With non-SCC DFTB (tight binding), we obtain for w-BN (space group P63mc) (+0.5% uniaxial strain along [0001]) a cell volume per atom of 6.4 Å³ per atom. As measured, unstrained BN (F-43m) has a volume of 5.91 Å³/atom (diffraction).

Calculations on CuC5N3H4S (space group P21) (at 4 GPa) with r2SCAN+D3(BJ) (remark: doubtful) yield a harmonic average of the effective mass of holes over crystal directions of 1.521 mₑ.

With optB88-vdW, we obtain for CoIrRuW (space group #47) (ε_[100] = -0.75%, uniaxial) a cell volume per atom of 13.6 Å³ per atom.

With PBEsol, we obtain for Fe3Pt (space group #123) a net magnetization of 2.15 μ_B/atom. Experiment gives Fe3Pt (Cu3Au (L1_2) type, ordered, Pm-3m) a saturation moment per atom of 2.2 μB (extrapolated to 0 K, magnetization).